| compound | space group | system | method | theoretical energy gap [eV] | lab value |
|---|---|---|---|---|---|
| SnGeSi2O8 | Cmmm, no. 65 | - | HSEsol | 4.02 | - |
| ordered GeS0.5Se0.5 | P2_1/m, no. 11 | strained +1.5% in shear between [100] and [010] | rev-vdW-DF2 | 0.94 | unstrained GeS0.5Se0.5 (alloy, Pnma): band gap 1.28 eV (optical absorption) |
| TiPt3Se4Te4 | P3m1, no. 156 | - | PBE+D3(BJ) | 0.00 | - |
| LiAgClBr | P4/mmm | +1.2% biaxial strain in the (100) plane | PBE+D3 | 1.09 | - |